Simulation summary

PET-OMat-S (machine-learned potential) gives IrPt3Al4 (space group Pm) a polycrystalline shear modulus in the Voigt-Reuss-Hill approximation of 45.83 GPa and a Young's modulus E in the Hill approximation of 123.8 GPa.

PBE0@PBE gives a sheet of YCl3 a calculated smallest valence-to-conduction band gap at the same k-point of 7.538 eV.

r²SCAN gives BaSr₂Ti₃O₉ (space group P-3m1) (biaxially strained by +2.25% in the (0001) plane, cell otherwise fixed) a strain energy E_s of 15.96 meV atom⁻¹ and a direction-averaged in-plane stress σ_ip (positive for tension) of 9.243 GPa.

PBE predicts that SnZr2N4 (space group Imma) has a cell volume per atom of 13.8 Å³ per atom.

PBE gives SiC (silicon carbide) (space group P6₃/mmc) a density ρ of 3.929 g/cc, an avg. NN distance r_NN of 2.039 angstrom, a unit cell dimension a of 2.870 angstrom, a lattice parameter c of 4.753 angstrom and a d_min(Si–any atom) of 2.039 angstrom. Experiment gives SiC (alpha, wurtzite, P63mc) a density of 3.21 g/cm³ (300 K).

WC predicts that Cs₆Cr₂O₅ (space group Cm) (+1% uniaxial strain parallel to [100]) has an electronic density of states near the Fermi level (within about 0.4 eV) of 0.352 states/eV per atom, a spin polarization near E_F of 27.48 % and a largest atomic spin magnetic moment of 2.095 μ_B.

PET-MAD-S 1.6 (machine-learned potential) predicts that InBP₂ (space group P3m1) has a minimum optical phonon frequency ω_min at the Γ point (imaginary modes negative) of 96.81 cm⁻¹.

PBEsol gives a sheet of YInSe2Cl2 a conduction-band effective mass of 0.50 m₀.

rigid-ion Morse (force field) gives MgSiO3 (space group R3c) (-1.2% biaxial strain in the (0001) plane) a cell volume per atom of 8.8 Å³ per atom. In the lab, unstrained MgSiO3 (Pbca) shows a volume of 10.42 Å³/atom (diffraction).

PBE+D3(BJ) gives GeO₂ (germanium dioxide) (space group P4₂/nmc) a heat of formation of -1.50 eV per atom. In experiments on GeO2 (phase not stated), the formation enthalpy is -128.6 kcal/mol (298 K).

RPBE gives Li₂Co₃Ni₃C₂ (space group P-4m2) (in the unit cell of Mg₂Co₃Ni₃C₂) a calculated energy band gap of 0.00 eV.

PBE+D2 gives alpha-NiS (space group P63/mmc) (+2.4% biaxial strain in the (11-20) plane) (remark: doubtful) a mean Fermi speed of 3.150 10⁵ m/s.